* germanium dioxide (GeO2) [#182]: SevenNet-0 (machine-learned potential) atomic volume 18.1 Å³ per atom; vs experiment: GeO2 (P42/mnm): volume 9.20 Å³/atom (diffraction)
* hafnium silicate (HfSiO4) [#3]: DFT-PBEsol computed bandgap energy 4.73 eV; vs experiment: HfSiO4 (amorphous): band gap 6.0 eV
* PtCuAl [#216]: DFT-PBEsol atomic volume 15.3 Å³ per atom
* platinum disulfide (PtS2), nanosheet, +2.4% equibiaxial in-plane strain: DFT-PBE ionization potential (IP) 6.30 eV